{"formula": "antifluorite K₂Te", "case": "-1% biaxial strain parallel to (001)", "xc": "PBEsol on HSE06 bands + SOC", "electron mobility at 300 K (mean over directions) [cm²/(V s)]": 68.56, "electron mobility at 300 K (in the strained plane, on average) [cm²/(V s)]": 68.39, "electron mobility at 300 K (normal to the strained plane) [cm²/(V s)]": 68.89}
{"formula": "Li₃AgCl₄", "sg": "Pm-3m", "xc": "optB88-vdW", "hole mass (harmonic mean over directions) [m_e]": 0.603, "energy of mixing from AgCl and LiCl in the Fm-3m structure [meV/atom]": 42.64}
{"formula": "layered LiCoO₂", "case": "under 1.5 GPa pressure", "xc": "GGA-PBEsol", "change in volume [%]": -0.954}
{"formula": "hcp Ru", "xc": "GGA-PBEsol", "volume [Å³/atom]": 13.3, "expt.": "volume 13.57 Å³/atom (diffraction)"}
{"formula": "Mo₃Au", "sg": "Fm-3m", "xc": "DFT-LDA", "volume [Å³/atom]": 15.5}
{"formula": "Lu", "sg": "P63/mmc", "case": "at 2 GPa", "xc": "PET-MAD-S 1.6 (machine-learned potential)", "lowest optical phonon at the zone centre (negative if imaginary) [cm⁻¹]": 53.49}
{"formula": "Ge5C3", "sg": "P-43m", "xc": "PET-OMAD-S (machine-learned potential)", "energy of formation [eV/atom]": 0.56}
{"formula": "NaNCO", "sg": "R3m", "case": "+1% biaxial strain parallel to (11-20)", "xc": "AM05", "energy relative to the unstrained cell [meV/atom]": 0.305, "mean in-plane stress, positive in tension [GPa]": 0.588}
{"formula": "TiAl3-type NbGa₃", "xc": "GGA-PBE", "volume [Å³/atom]": 16.1, "expt.": "volume 15.65 Å³/atom (293 K, diffraction)"}
{"formula": "tetragonal PtS", "xc": "GGA-PBE", "theoretical band gap [eV]": 0.47, "expt.": "optical gap 0.8 eV (298 K)"}
{"formula": "YRu₂Si₂", "sg": "I4/mmm", "xc": "PET-MAD-S 1.6 (machine-learned potential)", "volume [Å³/atom]": 16.4}
{"formula": "ScAlN₂", "sg": "P-4m2", "case": "+2% biaxial strain parallel to (001)", "xc": "PBEsol on HSE06 bands + SOC", "electron mobility at 300 K (mean over directions) [cm²/(V s)]": 289.9, "electron mobility at 300 K (in the strained plane, on average) [cm²/(V s)]": 303.2, "electron mobility at 300 K (normal to the strained plane) [cm²/(V s)]": 263.4, "hole mobility at 300 K (mean over directions) [cm²/(V s)]": 39.67, "hole mobility at 300 K (in the strained plane, on average) [cm²/(V s)]": 23.37, "hole mobility at 300 K (normal to the strained plane) [cm²/(V s)]": 72.27}
{"formula": "CaGaSiH", "sg": "P3m1", "xc": "DFT-LDA", "volume [Å³/atom]": 15.9, "expt.": "volume 17.26 Å³/atom (diffraction)"}
{"formula": "InAl₂PAs₂", "sg": "I-4m2", "xc": "GGA-PBEsol", "remark": "doubtful", "static permittivity": 12.9}
{"formula": "HfCu2In", "sg": "Fm-3m", "xc": "GGA-PBEsol", "elastic constant C44 [GPa]": 81.77, "Poisson's ratio (Hill average)": 0.322, "longitudinal speed of sound in a polycrystal [km/s]": 4.381, "transverse speed of sound in a polycrystal [km/s]": 2.246, "elastic Debye temperature [K]": 299.0}
{"formula": "TiGa₃", "sg": "P4/mmm", "case": "in the TiAl₃ lattice", "xc": "LAK", "density of states within about 0.2 eV of the Fermi level [states/eV per atom]": 0.563, "mean Fermi velocity [10⁵ m/s]": 5.179}
{"formula": "NbRuNiSi₂", "sg": "I-4m2", "xc": "GGA-PBEsol", "energy of formation [eV/atom]": -0.54}
{"formula": "nickeline (NiAs)", "sg": "P6₃/mmc", "case": "[0001] axis strained uniaxially by +1.5%", "xc": "GGA-PBEsol", "remark": "without LO-TO splitting", "top optical phonon [cm-1]": 279}
{"formula": "NaSn", "sg": "P4/mmm", "xc": "PET-OMAD-S (machine-learned potential)", "volume [Å³/atom]": 25.2, "expt.": "NaSn (I41/acd): volume 29.85 Å³/atom (295 K, diffraction)"}
{"formula": "aurostibite (AuSb₂)", "case": "under 2 GPa pressure", "xc": "PET-OMAD-S (machine-learned potential)", "volume [Å³/atom]": 24.2, "expt.": "AuSb2 (Pa-3) at ambient pressure: volume 24.60 Å³/atom (diffraction)"}
{"formula": "A15 Mo₃Ge", "sg": "Pm-3n", "case": "in the Mo₃Si lattice", "xc": "DFT-LDA", "remark": "doubtful", "density of states within about 0.2 eV of the Fermi level [states/eV per atom]": 0.404}
{"formula": "SnSi₅", "sg": "I-4m2", "case": "+3% biaxial strain parallel to (001)", "xc": "r²SCAN", "energy relative to the unstrained cell [meV/atom]": 18.40, "mean in-plane stress, positive in tension [GPa]": 4.251}
{"formula": "LiAg₇", "sg": "Fm-3m", "xc": "GGA-PBEsol", "bulk modulus [GPa]": 102}
{"formula": "PtAl", "sg": "I4₁/amd", "xc": "r²SCAN", "resistivity times mean free path, ρλ (in the basal plane) [10⁻¹⁶ Ω m²]": 12.31, "resistivity times mean free path, ρλ (along c) [10⁻¹⁶ Ω m²]": 21.37}
{"formula": "CsI", "sg": "Fm-3m", "xc": "GGA-PBEsol", "volume [Å³/atom]": 55.9, "expt.": "CsI (Pm-3m): volume 47.62 Å³/atom (diffraction)"}
{"formula": "Li2PdAl", "sg": "F-43m", "xc": "PET-OMAD-S (machine-learned potential)", "longitudinal speed of sound in a polycrystal [km/s]": 5.000, "transverse speed of sound in a polycrystal [km/s]": 2.616, "elastic Debye temperature [K]": 363.9}
{"formula": "PtCu₂", "sg": "Fd-3m", "case": "in the MgCu₂ lattice", "xc": "GGA-PBE", "density of states within about 0.2 eV of the Fermi level [states/eV per atom]": 0.384}
{"formula": "rock-salt MgO", "case": "[001] axis strained uniaxially by -1.6%", "xc": "PET-OMAD-S (machine-learned potential)", "energy relative to the unstrained cell [meV/atom]": 1.998, "uniaxial stress, positive in tension [GPa]": -4.394}
{"formula": "CaCuSb", "sg": "P6₃/mmc", "xc": "r²SCAN", "remark": "doubtful", "density of states within about 0.2 eV of the Fermi level [states/eV per atom]": 0.042}
{"formula": "TiWC", "sg": "P3m1", "xc": "r²SCAN", "lowest optical phonon at the zone centre (negative if imaginary) [cm⁻¹]": 180.4}
{"formula": "wurtzite CdS", "sg": "P63mc", "case": "+1.5% biaxial strain in the (0001) plane", "xc": "GGA-PBE", "theoretical band gap [eV]": 1.05, "expt.": "unstrained CdS (P63mc): band gap 2.42 eV"}
{"formula": "zinc-blende AlAs", "sg": "F-43m", "xc": "GGA-PBEsol", "elastic constant C44 [GPa]": 51.33, "Poisson's ratio (Hill average)": 0.269, "Vickers hardness (empirical estimate) [GPa]": 5.978, "longitudinal speed of sound in a polycrystal [km/s]": 5.819, "transverse speed of sound in a polycrystal [km/s]": 3.273, "elastic Debye temperature [K]": 381.8, "expt.": "C44 57.2 GPa (zinc blende, 300 K), Poisson's ratio 0.27, Knoop hardness 5 GPa, longitudinal speed of sound 5.7 km/s (approximate, derived from GaAs/AlAs superlattice line frequencies with elastic model, along growth axis, Raman folded acoustic phonons), Debye temperature 417 K (sphalerite)"}